DFT results

SnCs2I6 double perovskite (111) surface, d_slab = 20.0 Å
functional: DFT (PBE)
IP: 5.6 eV
lab value: SnCs2I6 (Fm-3m): ionisation energy = 5.94 eV (powder, 300 K, UPS)

Ga2Al2P3As in Cm, (010) surface, 7.9 Å film
functional: DFT (PBE)
IP: 5.5 eV

α-SnSe in Pnma, #62, two-dimensional crystal, 2-layer-thick film
functional: LAK
IP: 4.4 eV
lab value: SnSe (orthorhombic (GeS-type, Pnma)): ionisation energy = 4.92 eV ((100) face, XPS secondary cut-off)

Al3N2P (100) surface in Imm2, #44, d_slab = 5.0 Å
functional: DFT (PBE)
IP: 5.2 eV

Zn3MgO4 (010) surface in Cm, #8, d_slab = 6.5 Å
functional: RPBE
IP: 5.5 eV

PtK2S2 (010) surface in Immm, #71, d_slab = 6.9 Å
functional: DFT (PBE)
IP: 3.8 eV

Ag3KSe2 (110) surface in C2/m, #12, d_slab = 8.5 Å
functional: DFT (PBE)
IP: 5.0 eV

MoW3Se6Te2, sheet
functional: DFT (PBE)
remark: doubtful
IP: 4.8 eV

Hf2TiS6 in C2/m, sheet, 1 layer
functional: DFT (PBEsol)
IP: 6.3 eV

InTe (101) surface in I4/mcm, #140, d_slab = 5.4 Å
functional: DFT-LDA
IP: 4.8 eV

MgPb3I8 in P2/m, sheet, 1 layer
functional: PBEsol+D3
IP: 6.2 eV

Pd3P2S8 in P-3m1, sheet, 2 layers
functional: r2SCAN+D3(BJ)
IP: 6.6 eV